## anatase TiO₂, Cr_Ti, spin-polarized, total moment 2 μB at charge state +2 and 1 μB at charge state +1
HISS results
remark: the same atoms are lower as another defect; the spin is unsure; the host also self-traps holes; such barriers missed their lab check, and real ones can be far lower
hole capture barrier Eb (classical, CCD, initial charge state q = +1): 0.01 eV
hole capture barrier from Marcus theory (initial charge state +1): 0.01 eV

## Zr diffusion along the coincidence-site-lattice interface between Cu(111) and Ti(0001), heterointerface cell of 4:3 surface cells at 30°, Ti lattice strained to fit by -0.6% and -0.6%
RPBE results
remark: the same calculation in r2SCAN missed its lab check; an idealized interface; may depend on the cell's width
migration energy of the Zr–vacancy pair on Cu sites along [-101]: 0.71 eV
migration energy of the Zr–vacancy pair on Cu sites along [1-21]: 0.71 eV
Zr interstitial(cy) migration barrier along [-101]: 1.35 eV
Zr interstitial(cy) migration barrier along [1-21]: 1.35 eV

## amorphous oxide of Ga and Zn in the atomic ratio 5:1, Ga atom (with a share of the trapped electrons; neighbours O at 1.84, 1.90 and 1.91 Å; nearest metal Ga at 2.44 Å; 4.29 Å from the defect) at interstitial H (charge -1; as a hydroxyl; nearest metals Ga at 2.2 Å, Zn at 2.5 Å, Ga at 2.5 Å, Ga at 2.7 Å and Ga at 3.1 Å)
HSE06 ΔSCF on r²SCAN geometries results
remark: not checked against measurements; a learned potential made the glass; metals trap two of the electrons; includes a lasting rearrangement of the glass; without the cell's charged background, about 0.2 eV higher per unit of positive charge
core-electron binding energy shift ΔCEBE of Ga 2p from the Ga mean in the defect-free film: -1.31 eV

## ZnTe (space group F-43m) doped with In to 1.1×10²¹ cm⁻³ (6.25% substitution of Zn), periodic dopant array, charge state q = 0, cell fixed to the undoped r2SCAN+rVV10 lattice, no SOC
TASK on r²SCAN geometries results
remark: not checked against measurements
VBM shift upon doping, with host-core alignment: 0.016 eV
retained spectral weight at the valence band maximum (VBM): 98 %
proportion of the VBM wavefunction residing on In: 0.7 %
minority-spin VBM minus majority-spin VBM: 0.027 eV

## Co3 adsorbed on the α-cristobalite SiO₂(101) surface with 4.9 Si-H groups per nm², most stable 3D or vertical isomer
r²SCAN+rVV10 results
remark: the heaped form may be barely stable, or a saddle
minimum Co–Co distance within the cluster: 2.22 angstrom
shortest adsorbate–H(surface) distance: 1.65 angstrom
cluster charge by Bader (QTAIM) partitioning: 0.10 e
Hirshfeld-partitioned net spin moment on the supported cluster: 7.0 μ_B
binding energy of the cluster to the surface, relative to the free cluster in the same frozen geometry (positive if bound): 0.93 eV

## H-covered GaP(001)-2×2, reaction Si2H6(g) + H* → SiH3* + SiH4(g) (exchange with a surface group; the molecule's Si atom bonds to the surface group's H atom, and the rest of the molecule stays on the surface) at a surface P atom, one H on each dimer, 1.18 nm² cell
transition-state theory on RPBE//r²SCAN+rVV10 results
remark: not checked against measurements
log10 of the barrier-crossing rate in s⁻¹ per vacant site from the gas phase at 400 °C and 1 Torr: -11.8
log10 of the barrier-crossing rate in s⁻¹ per vacant site from the gas phase at 550 °C and 1 Torr: -9.1
log10 of the barrier-crossing rate in s⁻¹ per vacant site from the gas phase at 700 °C and 1 Torr: -7.1

## pristine InP(110), Hf atom (bonded to 4 N, and to P of the surface) of intact adsorbed Hf(NMe2)4, adsorbed at a surface density of 0.68 × 10¹⁴ per cm²
PBEsol ΔSCF on r²SCAN+rVV10 geometries results
remark: its lab check passed, but had no case like this; its calibration, in a metal, may not carry over; less sure for a transition metal in a compound
Hf 4f7/2 binding energy (referenced to the vacuum level of the adsorbate-free surface, calibrated to one measured line): 20.45 eV

## bulk ScF3 (Pm-3m), etch reaction ScF3(s) + 2 H2O(g) → ScF(OH)2(g) + 2 HF(g)
r²SCAN+rVV10 results
overall reaction energy per atom removed: 5.00 eV

## Ir1 Si1 (Pnma), Ru_Si
RPBE on r²SCAN geometries results
remark: not checked against measurements
dissolution energy of Ru with elemental bulk Ru and Si as reference states: 3.35 eV

## wurtzite AlN(0001) capacitor with short-circuited Al(111) electrodes, 12 cation planes thick, fcc Al strained to fit the film, abrupt single-domain model, at the interface that the polarization points away from
r²SCAN+rVV10 results
remark: not checked against measurements; an electrode reconstructed
interface distance d from the film's terminal cations to the electrode's first atomic layer: 2.86 angstrom
intralayer buckling of the electrode's 1st layer: 2.01 angstrom
σ_Bader (electrode half next to the interface): 6.88 e/nm²
mean Bader charge q_Bader of the film's outermost N: -2.41 e
greatest out-of-plane protrusion of the film's N atoms past its interfacial cation layer: 0.61 angstrom

## Si₃H₈* → SiH₃SiHSiH₃* + H* on O-precovered, Si-terminated Mo₃Si(110) (17.0 O/nm²), supercell area of 1.35 nm²
harmonic transition-state theory on r²SCAN+rVV10//rev-vdW-DF2 results
remark: the same calculation in rev-vdW-DF2 missed its lab check on clean surfaces' barriers; the surface itself rearranges; the layer rearranges into a lower form than its reference; an adsorbed state may be short-lived; it may split as it lands; the layer has a lower arrangement that the search missed; the saddle has no imaginary mode on a rigid slab; counts from the reactant's rearranged layer; the top may be too high, as its layer is in a higher form than the reactant's; the search may have missed a lower arrangement of the layer; may include a further rebuilding of the surface; may be too fast, as any rise to the separated fragments isn't counted
log10 k_fwd (s⁻¹) at 200 °C: -1.9
log10 k_fwd (s⁻¹) at 300 °C: 0.5
log10 k_fwd (s⁻¹) at 400 °C: 2.3

## Co (P6₃/mmc), [2-1-13] tensile deformation with full transverse and shear relaxation
DFT-PBEsol results
remark: past the first instability in PBEsol
effective elastic modulus of the slowest sound wave at tensile strain ε = 8.8%: -60.4 GPa
effective elastic modulus of the slowest sound wave at tensile strain ε = 10%: -1043.6 GPa

## sapphire (Al₂O₃), (Cl_O–Oᵢ) defect complex, charge 0, spin 1/2, about C1 symmetry, nucleus: O with 3 Al at 1.84 to 1.95 Å and 1 O at 1.86 Å, part of the defect and with the most spin
r²SCAN on HSE06 geometries results
remark: this charge is never the stable one
nuclear quadrupole coupling constant of ¹⁷O: -5.85 MHz
atomic spin population (Voronoi partitioning): 0.473 electrons

## Pt(111) with adsorbed SiH
rev-vdW-DF2 results
remark: this method missed its lab check
formation energy ΔEf with respect to gaseous SiH₄ and H₂: -2.29 eV

## H elimination from adsorbed H₂O to adsorbed OH on Si-terminated PtSi(011) (lattice axes b < a < c) carrying 15.8 preadsorbed Si/nm², supercell area of 1.58 nm²
harmonic transition-state theory on rev-vdW-DF2 results
remark: this method missed its lab check on clean surfaces' barriers; the surface itself rearranges; the layer rearranges into a lower form than its reference; an adsorbed state may be short-lived; the search may have missed a lower arrangement of the layer
base-10 logarithm of the per-site reverse rate constant in s⁻¹ at 300 °C and unit coverages: -3.0

## Al2 Cu1 (I4/mcm), vacancy-mediated Nb diffusion, Al-site substitutional–vacancy pair, vacancy also on the Al site
PBEsol on r²SCAN geometries results
remark: the same calculation in r2SCAN missed its lab check
Q at fixed vacancy concentration: 0.69 eV

## otherwise clean Si(111)-2×2 with adatoms, band of the Ge-H stretch of GeH bonded to three Si (one mode per cell) at the reacting site before the step Cl* + H* → HCl(g) (at an adatom and the nearest rest atom (Si-Cl and Ge-H)), 1.5 nm² cell
r²SCAN+rVV10 results
mean bond distance of the stretching bonds: 1.539 angstrom
Cartesian force constant of the bonded pair projected onto the bond axis: 15.0 eV/Å²

## sphalerite (ZnS), (Na_Zn–Na_Zn) defect complex, charge 0, atom: S with 1 S at 2.10 Å, 2 Zn at 2.40 Å and 1 Na at 2.61 Å, 2.1 Å from the defect
r²SCAN ΔSCF results
remark: such values missed their lab check, which had only other elements
S 2p core-level binding energy shift from the defect-free crystal: 1.05 eV
initial-state S 2p binding-energy shift with respect to the pristine crystal: 0.99 eV
final-state relaxation contribution to the S 2p BE shift from the perfect-lattice value: 0.06 eV

## shorted Hf₀.₅Zr₀.₅O₂-based FeCAP (Pca21 phase, (111) orientation) with Rh(111) electrodes, 6 cation planes thick, ordered alloy, fcc Rh strained to fit the film, abrupt single-domain model, polarization counted from cubic fluorite, polarized from bottom to top, with one O vacancy just above cation plane 4 from the bottom (by its place in the cubic fluorite), on a site that is fourfold in the bulk, one per 45 Å², neutral cell, planes counted from the interface that the polarization points away from
r²SCAN+rVV10 results
remark: not checked against measurements
shift of the local bands in cation layer 1 caused by the defect, measured from the Fermi energy: -0.06 eV
shift of the local bands in cation layer 2 caused by the defect, measured from the Fermi energy: -0.15 eV
shift of the local bands in cation layer 3 caused by the defect, measured from the Fermi energy: -0.26 eV
shift of the local bands in cation layer 4 caused by the defect, measured from the Fermi energy: -0.07 eV
shift of the local bands in cation layer 5 caused by the defect, measured from the Fermi energy: -0.18 eV
shift of the local bands in cation layer 6 caused by the defect, measured from the Fermi energy: -0.05 eV

## amorphous In-Ga-Zn-O (In:Ga:Zn = 2:3:1), O atom (bonded to 2 In, 1 Ga and 1 Zn; 3.52 Å from the defect) at an O vacancy holding two H (charge 0; as two H on metals; the missing O was bonded to 1 In and 2 Ga; nearest metals Ga at 1.8 Å, In at 2.2 Å, Ga at 2.4 Å, Ga at 3.4 Å and Ga at 3.8 Å)
DFT-r2SCAN results
remark: such values missed their lab check; a learned potential made the glass
¹⁷O quadrupolar coupling constant C_Q: -2.50 MHz
electric field gradient asymmetry parameter: 0.39

## H_i in a-In-Nb-O (In:Nb = 5:1), averaged over sites
DD-PBE0 results
remark: a learned potential made the glass; not checked against measurements; single trapped electrons weren't searched, and may be lower in hybrids; some of its traps are shallow in r2SCAN, and may ionise in a larger cell
transition level ε(1+/1-) measured down from the CBM: -0.19 eV
trap depth below EC of the (+1/-1) level, after any downhill migration hop in each charge state: -0.16 eV

## Si2N2O (Cmc21), B on Si's site next to O on N's site, charge 0, C1 symmetry, atom: the defect's O, with 2 Si as neighbours
DFT-r2SCAN results
largest eigenvalue of the on-site force-constant matrix (all other atoms held fixed): 45.6 eV/Å²
on-site force constant along the intermediate principal axis (all other atoms fixed): 17.7 eV/Å²
lowest eigenvalue of the single-atom Hessian (all other atoms frozen): 6.89 eV/Å²

## AlN(0001), with OH on three in four of the top Al atoms and H2O on the rest, C atom (in C8H26HfN4; bonded to 3 H and N; one of 8 alike) of reacted Hf(NMe2)4 (turned into C8H26HfN4 (with H2 from the slab, on O)), coverage 1.00 per nm²
r²SCAN ΔSCF on r²SCAN+rVV10 geometries results
remark: not checked against measurements; the slab has an unscreened polarization field; the surface is metastable, as it has a lower form; other products may be lower
C 1s binding-energy shift relative to gas-phase Hf(NMe2)4 (C bonded to 3 H and N), averaged over 8 atoms of this kind: 0.64 eV
initial state contribution to the C 1s XPS shift relative to C bonded to 3 H and N in Hf(NMe2)4 vapour, mean of 8 such atoms: 1.49 eV
screening (final-state) component of the C 1s XPS shift relative to the 8-atom average for C bonded to 3 H and N in free Hf[N(CH3)2]4 molecules: -0.85 eV

## monoclinic CoGe
RPBE results
a: 11.8222 angstrom
length of lattice vector b: 3.7894 angstrom
lattice parameter c: 4.9626 angstrom
experiment: a = 11.65, b = 3.807, c = 4.945 Å (on the paper's own axes)

## InAl3P4 (P-43m), interstitial Ta, an ordered alloy
DFT-HSE06 results
remark: a lower state may be missing; this method missed its lab check on levels
emission bandwidth at 300 K for hole capture by a center of charge +1: 0.24 eV

## SiH₃N(CH₃)₂(ads) → N(CH₃)₂(ads) + SiH₃(ads) on Si-terminated TiSi₂(111) (C54 phase) precovered with 13.2×10¹⁴ F atoms/cm², supercell area of 1.36 nm²
harmonic transition-state theory on r²SCAN+rVV10//rev-vdW-DF2 results
remark: the same calculation in rev-vdW-DF2 missed its lab check on clean surfaces' barriers; the layer has a lower arrangement that the search missed; the barrier may be too high, as the path starts above the reactants' lowest state; the surface itself rearranges; counts from the reactant's rearranged layer; the top may be too high, as its layer is in a higher form than the reactant's; the search may have missed a lower arrangement of the layer; may include a further rebuilding of the surface; the layer is metastable; any barrier to entering the layer is left out; may be too fast, as any rise to the separated fragments isn't counted
decadic logarithm of the reactive sticking coefficient at 300 °C in the absence of blocking by the layer: -6.9

## reaction Si₃H₈* → SiH₃SiH₂SiH₂* + H* on Si-terminated NiSi₂(111) precovered with 5.2 CH₂CHCH₂ per nm², supercell area of 1.15 nm²
optB88-vdW//rev-vdW-DF2 results
remark: the same calculation in rev-vdW-DF2 missed its lab check on clean surfaces' barriers; the surface itself rearranges; the layer has a lower arrangement that the search missed; the search may have missed a lower arrangement of the layer; the barrier may be too low, as DFT didn't follow the whole path
ETS − EIS, with the adsorbed reactant as initial state: 2.15 eV
reverse barrier height, Eb,rev, from products at infinite separation on the surface: 2.21 eV

## V_O near the HfSiO₄/Si(001) interface, d = 1.2 Å into a-HfSiO₄ from the lower Si(001) interface (interface 2), site bonded to 1×Hf + 1×Si
DFT-HSE06 results
remark: one site in one model; one charge is only metastable; not converged with the cell's size; a lower structure may be missing; this method missed its lab check; includes rebonding
configuration coordinate displacement ΔQ for the +2/0 transition: 19.3 amu^½ Å

## free-standing (001) slab of monoclinic (P21/c) ZrO₂ with 6 cation layers, 2×1 lateral cell (54 Å²), no adsorbates, 1 substitutional Ti at Zr sites, dopants in cation layer 1 from the surface
r²SCAN on r²SCAN+rVV10 geometries results
remark: not checked against measurements
solution energy relative to rutile TiO₂ and monoclinic ZrO₂: -0.590 eV per Ti
dopant-induced shift in the vacuum-level step ΔE_vac (dopant side minus far side): -0.09 eV

## IrH(PF₃)₄(ads) → Ir(PF₃)₄(ads) + H(ads) on Ir(111) at a N precoverage of 3.7 nm⁻², supercell area of 1.61 nm²
RPBE//rev-vdW-DF2 results
remark: an adsorbed state may be short-lived; the barrier may be too low, as DFT didn't follow the whole path
reverse barrier height, Eb,rev, from products at infinite separation on the surface: 0.67 eV

## regular Al-O bond near the interface of Al₂O₃ on Si(001), 1.8 Å into the amorphous Al2O3 from interface 1, the upper (001) face of Si against Al2O3, total charge 0, reaction: Al-O + H2O → Al-OH + H-O
r²SCAN+rVV10 results
remark: one path at one site in one model; an end point may not be fully relaxed; more than one step, with one saddle converged; not checked against measurements
reverse energy barrier: 0.91 eV

## amorphous oxide of In and Ga in the atomic ratio 1:1, O atom (bonded to 1 In and 2 Ga at 1.84 to 2.10 Å), non-defective cell, melt-quench realization 7
HSE06 on r²SCAN geometries results
remark: such values missed their lab check; a learned potential made the glass
¹⁷O quadrupolar coupling constant C_Q: 4.86 MHz